DFT results

CoRu3Si8 (Pm-3m) by SevenNet-l3i5 (machine-learned potential) -> energy of formation -0.4 eV per atom
HfO6Pb2Zr (Fm-3m) by GGA-PBEsol -> energy of formation -2.5 eV per atom
FeI3O9 (P63), +0.8% [0001] uniaxial strain by SevenNet-0 (machine-learned potential) (remark: not the ground state) -> volume 16 Å³ per atom
C2N2Se2Sr (C2/c) by r²SCAN (remark: doubtful) -> mean electron mass 1.40 electron masses
CoRu (Cmmm), at 6 GPa by GGA-PBEsol -> lattice constant a 2.682 Å, lattice constant b 4.299 Å, lattice constant c 4.207 Å, density 10.96 g/cm³, mean distance to the nearest neighbour 2.495 Å, mean distance from the Ru site to its 8 nearest neighbours 2.514 Å
AsBInSb (Pmm2) by HSE06+D3(BJ) -> calculated band gap 0.0 eV
demicheleite-(I) (BiSI) (Pnma) by r²SCAN+rVV10 -> calculated smallest direct gap 2.095 eV [experiment: smallest direct gap 1.63 eV (room-temperature photoluminescence peak)]
Ge2MoRuSi2 (Amm2) by r²SCAN -> density of states within about 0.2 eV of the Fermi level 0.509 states/eV per atom
Ti3Si (P42/n) by GGA-PBEsol -> density of states within about 0.4 eV of the Fermi level 1.150 states/eV per atom
cubic perovskite SrNbO3 (Pm-3m) by DFT-LDA -> energy of formation -3.2 eV per atom
MoW2 (Fmmm) by PET-OMat-S (machine-learned potential) -> volume 16 Å³ per atom
barium monoferrite (BaFe2S4) (I4/m), (001)-plane biaxial strain: +0.8% by r²SCAN+rVV10 (remark: doubtful) -> mean electron mass 3.08 electron masses
Ca3FeO6Y (R-3c) by PBE+U -> volume 13 Å³ per atom
Ge2N4Si (Pm), -1% [010] uniaxial strain by PBE+D3(BJ) (remark: doubtful) -> hole mass (harmonic mean over directions) 1.648 m_e
HfO8SiSnZr (Pmmm), lattice parameters set to HfSnGeSiO8 values by GGA-PBEsol (remark: doubtful) -> calculated smallest direct gap 1.822 eV
AlAs2GaIn2P2 (Pmm2), +3% shear deformation between [100] and [010] by DFT-LDA -> mean distance to the nearest neighbour 2.438 Å, shortest distance from Al to its first shell of neighbours 2.384 Å, longest distance from Al to its first shell of neighbours 2.445 Å
Ag3In2CoO6 (C2/m), on the lattice of Na3In2CoO6 by GGA-PBEsol -> density of states within about 0.4 eV of the Fermi level 0.348 states/eV per atom
InGaO3 (R-3), at 4 GPa by PET-OMAD-S (machine-learned potential) -> volume 11 Å³ per atom [experiment: InGaO3 (P63/mmc) at ambient pressure: volume 11.42 Å³/atom (diffraction)]
Au2CoCu (C2/m), at 3 GPa by GGA-PBEsol -> net moment 0.4 μB per atom
I6K2LiSb (Fm-3m) by PET-OMat-S (machine-learned potential) -> energy of formation -1.0 eV per atom
La2SSe2 (P-6m2) by MACE-MPA-0 (machine-learned potential) -> volume 35 Å³ per atom
GeSb2SeTe3 (R3m), -0.5% biaxial strain in the (0001) plane by optB88-vdW (remark: doubtful: the k-points may have missed a band edge, or a crossing of bands) -> calculated band gap 0.2 eV
AlIn2N3 (P-3m1) by LAK -> volume 11 Å³ per atom
Cl6GeK2Sn (P4/mmm), at 2 GPa by GGA-PBEsol -> volume 28 Å³ per atom
Cs2Pt3S2Se2 (Fmm2), +3% uniaxial strain along [100] by GGA-PBEsol -> lattice constant a 6.703 Å, lattice constant b 10.94 Å, lattice constant c 13.61 Å, density 7.143 g/cm³, mean distance to the nearest neighbour 2.660 Å, shortest distance from Pt to its first shell of neighbours 2.342 Å
SSe2TeZn4 (P3m1), (0001)-plane biaxial strain: +2% by r²SCAN -> hole mass (harmonic mean over directions) 0.326 m_e, energy relative to the unstrained cell 7.104 meV/atom, mean in-plane stress, positive in tension 2.420 GPa
CuAgAl2Se4 (I-4), -1% biaxial strain in the (001) plane by r²SCAN -> calculated band gap 1.5 eV
collapsed tetragonal CaFe2As2 (I4/mmm) by GGA-PBEsol -> energy of formation -0.6 eV per atom
Zn4Se3S (Pm-3m) by MACE-MPA-0 (machine-learned potential) -> longitudinal speed of sound in a polycrystal 4.532 km/s, transverse speed of sound in a polycrystal 2.478 km/s, elastic Debye temperature 310.3 K
Al2Ga3InP6 (P3m1) by r²SCAN -> hole mass (harmonic mean over directions) 0.360 m_e
AlCNbTi (P-6m2) by r²SCAN -> density of states within about 0.4 eV of the Fermi level 0.325 states/eV per atom, energy relative to the P-3m1 order with 0% unlike pairs -20.72 meV/atom
Cd4S2SeTe (Pm), at 2 GPa by GGA-PBEsol -> calculated smallest direct gap 0.257 eV